When HfSn$_4$S$_8$Se$_2$ [P3m1] is calculated with PBE+D3(BJ), the calculated smallest direct gap is 1.112 eV.

We ran HSE06@PBE on InS (indium monosulfide) [I4/mcm] and found that its calculated smallest direct gap is 0.777 eV. In the lab, InS (Pnnm) shows a smallest direct gap of 2.45 eV (single crystal, 290 K, electroreflectance).

When MgZn$_4$S$_5$ [R3m] ((0001)-plane biaxial strain: +3%, cell clamped out of plane) is calculated with PBE+D3(BJ), the calculated smallest direct gap is 1.871 eV.

When PbSrPt$_2$O$_6$ [P$\bar{6}$m2] is calculated with mBJ, the calculated smallest direct gap is 2.514 eV.